{"formula": "monoclinic Mn2Fe3Co2 intermetallic", "sg": "Cm", "case": "+3.6% [010]/[001] shear strain", "xc": "hybrid DFT (HSE06)", "magnetic moment [μ_B/atom]": 2.7}
{"formula": "Pt2Cu3", "sg": "I4/mmm", "xc": "BEEF-vdW", "cell volume per atom [A^3/atom]": 14}
{"formula": "monoclinic Ti2Ta2Ru2Co3Ni3", "sg": "Cm", "xc": "DFT (r2SCAN)", "density of electronic states g(E) within roughly 0.4 eV on either side of the Fermi level [states/eV per atom]": 1.108}
{"formula": "monoclinic HfZr3S3Se5", "sg": "Cm", "xc": "HSE06+D3", "cell volume per atom [A^3/atom]": 25}
{"formula": "Hf5Zr3N8", "sg": "P2/m", "case": "-2.25% biaxial strain in the (001) plane, other dimensions held", "xc": "DFT (r2SCAN)", "density of electronic states g(E) within roughly 0.4 eV on either side of the Fermi level [states/eV per atom]": 0.265, "strain energy Es [meV/atom]": 25.72, "mean in-plane normal stress in the tension-positive convention [GPa]": -16.12}
{"formula": "rhombohedral Sr4P2ClI", "sg": "R-3m", "xc": "DFT (r2SCAN)", "hole eff. mass (directional harmonic avg.) [m_e]": 0.851}
{"formula": "FeSbSe", "sg": "P21/c", "case": "+1.2% biaxial strain in the (001) plane", "xc": "DFT (r2SCAN)", "lattice parameter a [Å]": 6.276, "lattice constant b [Å]": 6.169, "cell length c [Å]": 6.198, "calculated density [g cm⁻³]": 7.758, "nearest-neighbor distance averaged over all atoms [Å]": 2.415, "shortest bond length from Fe to its first coordination sphere [Å]": 2.335, "experiment": "unstrained FeSbSe (arsenopyrite type, P21/c): density = 7.65 g/cm³ (298 K, X-ray density)"}
{"formula": "Ba2FeTaO6", "sg": "P4/mmm", "case": "+1.6% biaxial strain in the (001) plane, other dimensions held", "xc": "hybrid DFT (HSE06)", "remark": "not the ground state", "magnetic moment [μ_B/atom]": 0.5}
{"formula": "Mn5B2", "sg": "C2/c", "xc": "SevenNet-l3i5 (machine-learned potential)", "bulk modulus B0 [GPa]": 261}
{"formula": "orthorhombic MnCo3Pd intermetallic", "sg": "Imm2", "case": "under biaxial strain of -1.2% in the (010) plane", "xc": "MACE-MPA-0 (machine-learned potential)", "cell volume per atom [A^3/atom]": 12}
{"formula": "LuGe3", "sg": "Cmcm", "xc": "hybrid DFT (HSE06)", "cell volume per atom [A^3/atom]": 20}
{"formula": "cubic plutonium telluride", "sg": "Pm-3m", "xc": "DFT-PBEsol", "cell volume per atom [A^3/atom]": 26, "experiment": "PuTe (Fm-3m): volume = 29.09 Å³/atom (diffraction)"}